DFT results

HSEsol run on chalcopyrite magnesium silicon arsenide finished: theoretical direct gap E_g,dir = 1.716 eV; vs measured: band gap = 1.83 eV
GGA-PBE run on ordered Si0.75Ge0.25O2 (C2), neutral Li interstitial defect, 24-atom cell finished: total spin magnetic moment of the cell = 0.999 μB, largest atomic spin magnetic moment = 0.274 μB
PBE0@PBE run on BAlN2, (11-20) surface slab, about 9 Å thick (on the ordered crystal's own axes) finished: E_vac − E_CBM = 1.7 eV
GGA-PBEsol run on L21 CrFe2Al, (110) surface, 4.0 Å film (remark: doubtful) finished: work function Φ = 4.8 eV
PBE+D3(BJ) run on GaBAsSb (R3m), (11-20) surface, 7.6 Å film finished: E_vac − E_CBM = 4.3 eV
PBE0 run on Tl2ZnI3Cl (P21) finished: theoretical bandgap energy = 4.7 eV
r²SCAN run on Ni-Mn-In compound Ni2MnIn (Fm-3m), neutral Mn-on-Ni antisite defect, 32-atom cell finished: DOS within ~0.4 eV of E_F = 0.582 states/eV per atom, near-E_F spin polarization = -38.71 %, total spin magnetic moment of the cell = 41.93 μB, largest atomic spin magnetic moment = 3.912 μB
PBE0@PBE run on strontium nitride fluoride (R-3m) finished: theoretical direct gap E_g,dir = 3.302 eV
GGA-PBE run on indium gallium arsenide InGa2As3 (P3m1), (11-20) surface, 4.2 Å film finished: surface formation energy = 0.4 J/m²
GGA-PBE run on potassium hexachloropalladate (Fm-3m) finished: V/N = 27 Å^3/atom; vs measured: volume = 24.86 Å³/atom (diffraction)
MACE-MPA-0 (machine-learned potential) run on SbVS4 (P-6m2), Sb-site Hg, 1 in 4 (remark: doubtful: it includes the strain energy of another functional's geometry) finished: substitution energy = 1.5 eV
r²SCAN+SOC run on lautite (CuAsS), S-site Te, 1 in 8 finished: DOS within ~0.4 eV of E_F = 0.092 states/eV per atom
r²SCAN run on luzonite-type In0.75Ga0.25As (P-43m) finished: V/N = 27 Å^3/atom
AM05 run on Ni-Zn-In-Bi compound NiZnInBi (P3m1), (11-20) surface, 8.6 Å film finished: work function Φ = 4.0 eV
GGA-PBEsol run on Y-Ni-Rh compound YNi2Rh3 (Cmmm) finished: V/N = 15 Å^3/atom
r²SCAN run on Si6Ge5Sn (P3m1), neutral vacancy on the Si sublattice (site 4 of 6), 36-atom cell finished: mean outward NN displacement Δr around the defect = -0.543 Å, max. displacement of host atoms = 2.033 Å
GGA-PBEsol run on GaAl2P2As (P3m1), Hg substituting for Al (next to 3 As and 1 P), 1 in 8 (remark: doubtful: the moment doesn't fit the electron count, so bands are partly filled on this k-mesh) finished: total spin magnetic moment of the cell = 0.549 μB, largest atomic spin magnetic moment = 0.074 μB
GGA-PBEsol run on copper finished: DOS within ~0.2 eV of E_F = 0.285 states/eV per atom, average electron speed at the Fermi level = 11.33 10⁵ m/s
DFT-LDA run on ordered Sc0.75In0.25N (R-3m), (11-20) surface, 8.1 Å film finished: E_vac − E_CBM = 3.6 eV
HSE03 run on potassium tantalum oxide K3TaO8 (I-42m), K-site Sr (4-fold site), 1 in 6 finished: theoretical widest band gap in the vicinity of the Fermi level = 3.130 eV, theoretical energy of the lowest unoccupied state relative to the highest occupied state = 0.000 eV, total spin magnetic moment of the cell = 1 μB, largest atomic spin magnetic moment = 0.122 μB
HSE03 run on silicon carbide (P-6m2), (11-20) surface, 9.3 Å film finished: ionization potential (IP) = 5.4 eV; vs measured: SiC (cubic, F-43m): ionisation energy = 7 eV (photoemission threshold)
DFT-LDA run on palladium nickel silicide PdNiSi2 (P21/m), (010) surface, 5.1 Å film finished: theoretical bandgap energy = 0.0 eV
PBE0 run on WMoS3Te (P3m1), Cl substituting for S (site 1 of 3), 16.7% Cl finished: theoretical energy of the lowest unoccupied state relative to the highest occupied state = 0.000 eV
r²SCAN run on NiAgCu2 (I-4m2) finished: theoretical bandgap energy = 0.0 eV